| Compound | Space group | System | Functional | Volume per atom [Å3/atom] | experimental value |
|---|---|---|---|---|---|
| Cu<sub>2</sub>LaSn<sub>3</sub> | P6/mmm, no. 191 | - | DFT (LDA) | 21.5 | - |
| CaLaPd | I4mm, no. 107 | - | rSCAN | 29.9 | - |
| CuSSb | C2/m, no. 12 | at 3 GPa | DFT-PBEsol | 18.8 | - |
| Hf<sub>4</sub>NiSi | I422, no. 97 | - | optB88-vdW | 18.3 | - |
| Cu<sub>3</sub>NbTi<sub>4</sub> | P4/mmm, no. 123 | - | MACE-MPA-0 (machine-learned potential) | 15.3 | - |
| RbMgAs3O6 | R3 | - | r2SCAN-L | 18.3 | - |
| RhTi | Cmmm, no. 65 | - | PET-OMat-S (machine-learned potential) | 15.0 | RhTi (P4/mmm): volume = 14.95 Å³/atom (diffraction) |
| HfIr<sub>2</sub>Ta<sub>3</sub>Ti<sub>6</sub> | R3m, no. 160 | - | vdW-DF3-opt2 | 16.7 | - |
| AlIn<sub>2</sub>N<sub>4</sub>Sc | R3m, no. 160 | - | mBEEF | 11.2 | - |
| dibismuth tetroxide (BiO<sub>2</sub>) | C2/c, no. 15 | +2% uniaxial strain along [001] | TM | 14.3 | unstrained BiO2 (C2/c): volume = 13.98 Å³/atom (diffraction) |
| Al<sub>2</sub>NbRh<sub>3</sub> | P4/mmm, no. 123 | - | SevenNet-0 (machine-learned potential) | 14.3 | - |
| Mg2SeTe | R3m | - | DFT-r2SCAN | 29.9 | - |